{"compound": "orthorhombic SiSe₂", "space_group": "Ibam, No. 72", "method": "PET-MAD-S 1.6+D3(BJ) (machine-learned potential)", "volume [Å³ per atom]": 28, "expt.": "volume 28.28 Å³/atom (diffraction)"}
{"compound": "W₂MoTe₂S₂Se₂", "system": "ultrathin sheet", "method": "revTPSS", "ionization potential [eV]": 5.1}
{"compound": "cubic ordered Ti₀.₅Hf₀.₅O₂", "space_group": "F4̄3m, No. 216", "system": "Ga replacing Hf, 1 in 4", "method": "GGA-PBEsol", "remark": "doubtful", "net spin moment of the cell [μB]": 0.195, "largest spin moment on one atom [μB]": 0.024}
{"compound": "NaCl-type LiH", "system": "(001) face, 16.1 Å film", "method": "PBEsol+D3(BJ)", "electron affinity [eV]": 1.7}
{"compound": "fluorite-type CoSi₂", "space_group": "Fm3̄m, No. 225", "system": "(111) face, 15.3 Å film", "method": "GGA-PBE", "remark": "doubtful: it includes the strain energy of another functional's geometry", "surface energy [J/m²]": 1.5}
{"compound": "β-KBiS₂", "system": "(112̄0) face, 10.2 Å film", "method": "HSE06@PBE", "calculated smallest direct gap [eV]": 1.837, "expt.": "bulk KBiS2 (alloy, Fm-3m): band gap 1.23 eV (diffuse reflectance)"}
{"compound": "PbGe2", "space_group": "P-6m2", "method": "GGA-PBE", "volume [Å³ per atom]": 30}
{"compound": "Sn", "system": "(100) film, about 9 Å thick, with Si for the outermost Sn", "method": "GGA-PBE", "work function [eV]": 4.7}
{"compound": "rhombohedral CsCd₄P₃", "space_group": "R3̄m, No. 166", "method": "GGA-PBEsol", "volume [Å³ per atom]": 25}
{"compound": "rhombohedral Co₂Ni₃Cu₂", "space_group": "R3m, No. 160", "system": "(112̄0) face, 5.0 Å film", "method": "GGA-PBE", "mean distance to the nearest neighbour [Å]": 2.404, "distance between the film's outermost nuclei [Å]": 3.732, "shortest distance between two atoms [Å]": 2.357}
{"compound": "Sn2SSeTe2", "space_group": "P3m1", "system": "neutral Te vacancy (site 1 of 2), 24-atom cell", "method": "PBE+D3(BJ)", "density of states within about 0.4 eV of the Fermi level [states/eV per atom]": 0.408}
{"compound": "orthorhombic ordered AlSeCl₀.₅Br₀.₅", "space_group": "Pmm2, No. 25", "system": "neutral Se-on-Cl antisite defect, under -1.2% of biaxial strain in the (001) plane (on the ordered crystal's own axes), 24-atom cell, from the pure elements", "method": "PBE+D3(BJ)", "formation energy [eV]": 2.1}